First-principles data

cubic CsMnN₂ (Fd-3m, cubic) by r2SCAN meta-GGA => V/N 16.3 A^3/atom
orthorhombic HfSiS (Pnma, orthorhombic) by r2SCAN meta-GGA => V/N 18.1 A^3/atom; vs observed: HfSiS (P4/nmm): volume 16.52 Å³/atom (diffraction)
tetragonal Be₃O(CN₂)₂ (I-4m2, tetragonal) by r2SCAN meta-GGA => V/N 8.8 A^3/atom
hexagonal LiSc₂TaC₂ (P6₃/mmc, hexagonal) by r2SCAN meta-GGA => V/N 16.0 A^3/atom
cubic KCaAs (F-43m, cubic) by HSE06 hybrid DFT => V/N 33.1 A^3/atom
rhombohedral Ni₂Ga₃Bi (R-3m, rhombohedral) by r2SCAN meta-GGA => V/N 17.7 A^3/atom
monoclinic Ca₂Rh₂Sb (C2/c, monoclinic) by r2SCAN meta-GGA => V/N 21.9 A^3/atom
tetragonal CoPd₂Be₃ (P4/mmm, tetragonal) by r2SCAN meta-GGA => V/N 10.2 A^3/atom
monoclinic SrGe₄N₆ (Cm, monoclinic) by r2SCAN meta-GGA => V/N 13.7 A^3/atom
monoclinic BaBO₂Cl (P2₁, monoclinic) by r²SCAN+rVV10 => V/N 18.7 A^3/atom
LiMnIO6 (R-3) by r2SCAN meta-GGA => V/N 11.8 A^3/atom
K2AgTaSe4 (Fddd) by r²SCAN+rVV10 => V/N 30.4 A^3/atom
BiI3 (P42/m) by DFT (PBE) => V/N 41.0 A^3/atom; vs observed: BiI3 (R-3): volume 42.23 Å³/atom (diffraction)
ThFe2Si2 (I4/mmm) by r2SCAN meta-GGA => V/N 16.4 A^3/atom
tetragonal Tc₃Al (P4/mmm, tetragonal) by r2SCAN meta-GGA => V/N 14.1 A^3/atom
LiMnPdF6 (P42nm) by r2SCAN meta-GGA => V/N 12.1 A^3/atom